Calculated properties

compound  symmetry  case  theory  remark  result  measured
8H-SiC  P6_3mc  uniaxial [0001] strain of -3%  DFT (LDA)  -  effective mass of electrons 0.38 m₀  unstrained SiC (α, wurtzite, P63mc): electron mass = 0.6 m_e
Ca2TiNbO6  Pmm2  -  SevenNet-0 (machine-learned potential)  -  volume per atom 12.8 Å^3/atom  -
NiPd  Pm-3m  -  DFT (LDA)  -  net spin moment 0.47 μ_B/atom  -
CdO  -  freestanding sheet, biaxial in-plane strain ε = -1.2%  PBE+D3(BJ)  -  electron affinity (EA) 3.69 eV  -
W4N3  I4/mmm  -  SevenNet-0 (machine-learned potential)  without LO-TO splitting  highest optical phonon frequency at Γ 455 cm^-1  -
Cu2Ni2N  P4/mmm  uniaxial [110] strain of -0.8%  r2SCAN+rVV10  -  largest local spin magnetic moment μ_spin 0.527 μB  -
ordered Ga0.5Al1.5O3  Cm  -  DFT-PBE  -  volume per atom 10.0 Å^3/atom  -
BiSbTe3  C2/m  -  DFT-r2SCAN  -  calculated smallest valence-to-conduction band gap at the same k-point 0.428 eV  -
Al2Hf4CO  P-3m1  -  MACE-MPA-0 (machine-learned potential)  -  B0 139 GPa  -
CuInSe2  P-4m2  -1% biaxial strain in the (001) plane  DFT-HSE06  doubtful: the pseudopotential, basis or grid may have caused an error  calculated electronic band gap 0.00 eV  unstrained CuInSe2 (chalcopyrite, I-42d): band gap = 1.04 eV (single crystal, 300 K, spectroscopic ellipsometry)
PdPt2CoSi4  Pm  -  DFT-r2SCAN  -  calculated electronic band gap 0.00 eV  -
PbMn6Ge  P-6m2  -  SevenNet-0 (machine-learned potential)  -  Hill shear modulus 32.03 GPa; Hill-averaged Young's modulus 89.32 GPa; C11 208.6 GPa; C12 139.3 GPa; C13 103.7 GPa; C33 176.5 GPa  -
AlB4N5  R3m  -  DFT-PBEsol  -  formation energy from the elements -1.15 eV per atom  -
ordered InSe0.25S0.75  P3m1  -  r2SCAN+D3(BJ)  -  a 3.908 angstrom; unit cell dimension c 16.48 angstrom; crystallographic density Dx 4.835 g cm⁻³; average nearest-neighbor distance 2.552 angstrom  -
Sn5SiGe6  P3m1  -3% biaxial strain in the (11-20) plane, other dimensions held  GFN1-xTB (tight binding)  -  strain energy per atom 23.34 meV atom⁻¹; mean in-plane normal stress in the tension-positive convention -4.873 GPa  -
Nb2MoReS8  Pmm2  +0.8% uniaxial strain along [100]  TPSS  -  mean density of states in a window of roughly ±0.4 eV centred on EF 0.241 states/eV per atom  -
ordered WSe1.5S0.5  -  freestanding sheet, +3% uniaxial strain along the shortest lattice vector  DFT-PBEsol  -  VBM depth below vacuum 5.33 eV  -
Mn2MoTi  Fm-3m  -  DFT-PBE  -  B0 230 GPa  -
Cu2BaO2  I4_1/amd  -  rigid-ion Morse (force field)  doubtful: it relaxed to a cell whose proportions differ from the given one's by over 8%  volume per atom 16.0 Å^3/atom  volume = 16.48 Å³/atom (diffraction)
Sr2ZrSnO6  C2/m  -0.75% biaxial strain in the (001) plane  DFT-PBE  -  effective mass of electrons 0.49 m₀  -
L10 FePd  P4/mmm  -  DFT-PBEsol  -  B0 197 GPa  -
tetragonal LaC2  I4/mmm  -  DFT-r2SCAN  -  volume per atom 17.1 Å^3/atom  volume = 16.95 Å³/atom (diffraction)
In2CuGeO6  P-6m2  (11-20) plane strained biaxially by -1.5%  DFT (LDA)  -  mean density of states in a window of roughly ±0.2 eV centred on EF 0.202 states/eV per atom; strain energy per atom 4.965 meV atom⁻¹; mean in-plane normal stress in the tension-positive convention 1.071 GPa  -
ordered Si0.125Ge0.875  Pmm2  -  DFT (LDA)  -  formation energy from the elements 0.01 eV per atom  -